Simulation summary

Q: What does DFT-r2SCAN give for the (310) surface of LaBiAl2O6 (Cmc21, #36)?
A: The surface energy is 1.31 J/m2.

Task: estimate the DFT-HSE06 result for ZnBe3Se4 (P-43m, #215).
Answer: net magnetic moment 0.00 μB/atom

Task: estimate the DFT-r2SCAN result for RuRh (P-3m1).
Answer: density 12.43 g/cm³, energy above competing phases -2 meV/atom, cohesive energy 5.88 eV/atom and states at Fermi level 1.02 per eV per atom

Task: estimate the r2SCAN+rVV10 result for LaIr3B2 (P6/mmm, #191).
Answer: volume 13.8 Å³/atom
In the lab, it shows a volume of 13.82 Å³/atom (diffraction).

Task: estimate the DFT-r2SCAN result for BaPdAs (P213, #198).
Answer: volume 26.0 Å³/atom

Q: What does r2SCAN+rVV10 give for the (100) surface of TlBaBiTeO6 (F-43m, #216)?
A: The surface energy is 0.92 J/m2.

Q: What does G0W0@r2SCAN (with r2SCAN's spin-orbit coupling added) give for K2SeCl4 (I4/mmm, #139)?
A: The calculated least direct gap by G0W0 with spin-orbit coupling is 4.80 eV and the calculated excess of the least direct gap over the band gap by G0W0 with spin-orbit coupling is 0.07 eV.

Task: estimate the r2SCAN+rVV10 result for Ca3Cd2O5 (R-3m, #166).
Answer: volume 13.3 Å³/atom